Simulation summary

Ti₄AlCO₂ (No. 194) / r2SCAN / maximum ρλ over the transport axes 21.0 ×10⁻¹⁶ Ω m²
La₂RhSn₆ (No. 38) / r2SCAN / ε″ (interband, 3 eV) 16 / ε″ (interband, 5 eV) 8.0
La2O2S (P63/mmc) / r2SCAN / E_f -3.43 eV/atom [lab value: La2O2S (P-3m1): formation enthalpy = -1724 kJ/mol (powder, average of compiled experimental values)]
HfTiMn₄ (No. 160) / r2SCAN / theoretical band gap E_g 0.00 eV
LaNb(PO₄)₂(SO₄) (No. 9) / r2SCAN / electron effective mass 6.60 m₀
Sr₂Pt₃Al₅ (No. 72) / r2SCAN / width of the photon-energy range with hyperbolic dispersion 0.00 eV / average interband ε₂ between 800 and 2500 nm 41
PaI₄Cl (No. 87) / r2SCAN+rVV10 shifted to the HSE06 gap / ordinary index n_o at 589 nm (E ⊥ c) 2.58 / refractive index at 589 nm for light polarized along c 2.11
CaSnF6 (P312) / r2SCAN / Sn 5s orbital occupancy per atom 0.5 / mean energy of the filled tin 5s states measured from the valence band edge -4.86 eV / Sn 5p orbital occupancy per atom 0.6 / mean energy of the filled tin 5p states measured from the valence band edge -2.57 eV / F 2p orbital occupancy per atom 5.7 / mean energy of the filled fluorine 2p states measured from the valence band edge -0.97 eV
Ta₅Zn (No. 65) / r2SCAN / E_f 0.03 eV/atom
Zr₃Co₈Pt (No. 160) / r2SCAN / orbital-resolved DOS at E_F for Zr 4d (eV⁻¹ per Zr atom) 0.66 / orbital-resolved DOS at E_F for Co 3d (eV⁻¹ per Co atom) 0.77 / orbital-resolved DOS at E_F for Pt 5d (eV⁻¹ per Pt atom) 0.29
CaCoRuB₂ (No. 119), Ru-99 Mossbauer data / r2SCAN / Ru Mössbauer isomer shift with respect to ruthenium metal 0.06 mm/s / Ru quadrupole coupling constant 1.04 mm/s / Ru-site V_zz 13.5 ×10²¹ V/m² / asymmetry parameter of the electric field gradient at Ru 0.00
BaCeN₂ (No. 194) / r2SCAN / Ba 5p orbital occupancy per atom 5.9 / mean energy of the filled barium 5p states measured from the valence band edge -12.57 eV / Ce 5d orbital occupancy per atom 1.8 / mean energy of the filled cerium 5d states measured from the valence band edge -2.04 eV / Ce 4f orbital occupancy per atom 0.9 / mean energy of the filled cerium 4f states measured from the valence band edge -0.85 eV
CsMnSbSe₃ (No. 36) / r2SCAN+rVV10 / E_f -0.85 eV/atom
CsAuBr₆ (No. 2) / r2SCAN+rVV10 shifted to the HSE06 gap / long-wavelength limit of the optical refractive index n_∞ 2.28 / optical permittivity ε_opt 5.18 / RI at 589 nm 2.61 / long-wavelength refractive-index anisotropy 0.468 / Δn at 589 nm 0.668 / direct absorption onset at α = 1 μm⁻¹ 2.40 eV
Mn₃Pd₄Ga (No. 139) / r2SCAN / ε″ (interband, 0.5 eV) 48 / ε″ (interband, 0.75 eV) 41 / ε″ (interband, 1 eV) 35 / ε″ (interband, 1.25 eV) 31 / ε″ (interband, 1.5 eV) 26 / ε″ (interband, 2 eV) 23
TlNiCrS3 (P21/m) / r2SCAN / E_f -0.68 eV/atom
NaCuCrCl₆ (No. 5) / r2SCAN+U / minimum chromium–chlorine bond distance d_min 2.31 Å / minimum copper–chlorine bond distance d_min 2.33 Å / minimum sodium–chlorine bond distance d_min 2.76 Å
Co₂Si₃ (No. 164) / r2SCAN / average volume per atom 11.6 A^3/atom
LiTlOs₂O₈ (No. 12) / r2SCAN / average net Bader charge per Li atom 0.92 e / average net Bader charge per Tl atom 0.91 e / average net Bader charge per Os atom 2.59 e / average net Bader charge per O atom -0.88 e
Sr3Cu4Al4 (I-43m) / r2SCAN / electronic DOS at the Fermi energy 0.97 per eV per atom
MgV4O4(PO4)4 (P-1) / r2SCAN+U / theoretical band gap E_g 0.30 eV
Cs2Mg3Te4 (Ibam) / r2SCAN+rVV10 / Cs-site V_zz 1.82 ×10²¹ V/m² / asymmetry parameter of the electric field gradient at Cs 0.08 / magnitude of C_Q(Cs) 0.151 MHz / highest ν_NQR(Cs) 0.032 MHz / Te-site V_zz -8.23 ×10²¹ V/m² / asymmetry parameter of the electric field gradient at Te 0.38
C₇H₆AgF₃N₂O₂ (No. 2) / r2SCAN+rVV10 / stiffness matrix element C44 7.2 GPa / stiffness matrix element C55 7.8 GPa / stiffness matrix element C66 14.2 GPa / stiffness matrix element C14 -0.4 GPa / stiffness matrix element C15 1.3 GPa / stiffness matrix element C16 -5.7 GPa
La2NiSb4 (P-4m2) / r2SCAN+rVV10 / maximum ρλ over the transport axes 135 ×10⁻¹⁶ Ω m²